First-principles data

crystal, symmetry, case, functional, volume [Å³/atom], observed
La₃ScO₆, #38, -, MACE-MPA-0 (machine-learned potential), 16.0, -
TaAs2, P6222, -, r2SCAN+SOC, 16.7, -
Si₃As₄, #220, -, PET-MAD-S 1.6 (machine-learned potential), 21.3, -
rock-salt YP, -, -, DFT-r2SCAN, 22.9, volume 22.69 Å³/atom (diffraction)
BaSrTi2O6, Amm2, -3% uniaxial strain along [001], PET-OMAD-S+D3(BJ) (machine-learned potential), 11.7, -
BaMnO3, P63mc, -, DFT-PBEsol, 13.4, BaMnO3 (P63/mmc): volume 13.54 Å³/atom (diffraction)
Al4AsSb3, R3m, +1% biaxial strain in the (0001) plane, DFT-PBEsol, 27.9, -
Ga3NPAs, P3m1, -, DFT-PBEsol, 17.9, -